Calculated properties

| compound | space group | case | functional | result | measured |
|---|---|---|---|---|---|
| Zr2MoTc3 | P63/mmc | - | r2SCAN | volume 17.3 Å³/atom | - |
| Ti4Nb2GaAlH2 | C2 | (0 1 0)-oriented surface | r2SCAN | surface energy 1.89 J/m2 | - |
| 1:2 ordered perovskite Ba3MgNb2O9 | - | - | HSE06 | calculated band gap 4.27 eV | - |
| AlWO4 | C2/m | (1 1 -1)-oriented surface | r²SCAN+U | surface energy 1.64 J/m2 | - |
| Zr2Co2SnTe | P-4m2 | temperature: 300 | HSE06 | lattice thermal conductivity along c at 300 K by the Boltzmann equation in HSE06 22.08 W/(m K) | - |
| V2O5 | P4/n | - | r²SCAN+rVV10 | volume 12.0 Å³/atom | V2O5 (Pmmn): volume 12.80 Å³/atom (292 K, diffraction) |
| LuTaB4 | P6/mmm | - | r2SCAN | root-mean-square Fermi velocity 7.75 10⁵ m/s | - |
| Sc3ZrAu4 | Im-3m | (2 1 1)-oriented surface | r2SCAN | surface energy 1.38 J/m2 | - |
| AuIrS2 | R-3m | - | r2SCAN | net moment 0.00 μB/atom | - |
| Co5B16 | Pmma | - | r2SCAN | density 5.17 g/cm³; energy above competing phases 30 meV/atom; cohesive energy 5.95 eV/atom; states at Fermi level 0.20 per eV per atom | - |
| ZnHf4Se8 | Pmma | - | r²SCAN+rVV10 | energy of formation -1.38 eV/atom | - |
| LaCoTeO6 | P6322 | temperature: 300 | r2SCAN | lattice thermal conductivity along c at 300 K by the Boltzmann equation in r2SCAN 10.40 W/(m K) | - |
| Co3RuB4 | Pm | - | r2SCAN | volume 8.2 Å³/atom | - |
| TlSbAsO6 | P312 | - | r²SCAN+rVV10 | energy of formation -1.30 eV/atom | - |
| LiBa3CeMgCd4As7 | R3m | U: 5, valence: 4 | r²SCAN+U, with Ce⁴⁺ and U = 5 eV | position of the lowest empty 4f level by r2SCAN+U 0.30 eV | - |
| NaCl-type CaTe | - | - | HSE06 | least vertical distance from the electrons' band to the next, near its edge, in HSE06, up to 5 eV 1.84 eV | - |